Simulation summary

DFT (PBEsol) run on SnSi11 (P-4m2) finished: Hill-averaged shear modulus GH = 55.97 GPa, E_Hill = 138.4 GPa, elastic constant C11 = 171.3 GPa, elastic constant C12 = 32.88 GPa, elastic constant C13 = 58.98 GPa
PET-OMat-S (machine-learned potential) run on FeB (Pnma, #62) finished: V/N = 8.0 Å³ per atom; vs experiment: volume = 8.23 Å³/atom (300 K, diffraction)
DFT (r2SCAN) run on ScPbSe₂I (I4̄m2, #119) finished: E_f = -1.14 eV per atom
DFT (PBE) run on Zn2SeTe (P3m1) (remark: without LO-TO splitting) finished: highest-frequency Γ mode without LO–TO splitting = 197 cm-1
DFT (PBE) run on LiNbO3-type MgSiO₃ finished: V/N = 8.6 Å³ per atom; vs experiment: MgSiO3 (Pbca): volume = 10.40 Å³/atom (diffraction)
PET-MAD-S 1.6 (machine-learned potential) run on Ba₂NbSnO₆ (P4/mmm, #123), (001) plane strained biaxially by -2.25% finished: elastic strain energy = 15.20 meV atom⁻¹, average in-plane stress (σxx + σyy)/2 (tensile > 0) = -8.127 GPa
EAM (force field) run on Fe₃Pd (P6̄m2, #187) finished: bulk modulus B0 = 127 GPa
r2SCAN+D3(BJ)-ATM+SOC run on RbLaS2 (R-3m), -1.2% biaxial strain in the (10-10) plane finished: calculated smallest valence-to-conduction band gap at the same k-point = 3.121 eV
DFT (PBEsol) run on Ta₃NbC₄ (Pmmm, #47), +0.75% uniaxial deformation along [001] (remark: doubtful: the k-mesh, or the interpolation on it, may be too coarse) finished: DOS within ~0.2 eV of EF = 0.316 states/eV per atom
DFT (r2SCAN) run on FeAu₂SiS₄, ultrathin sheet finished: ionization energy = 5.21 eV
PBE+U run on Na2Ti2VO7 (P21/m) finished: calculated k-mesh bandgap (can be wider than the actual bandgap, values under 0.1 eV given as 0) = 1.79 eV
DFT (r2SCAN) run on Ru3IrO8 (C2/m), -1.5% biaxial strain in the (001) plane finished: V/N = 10.4 Å³ per atom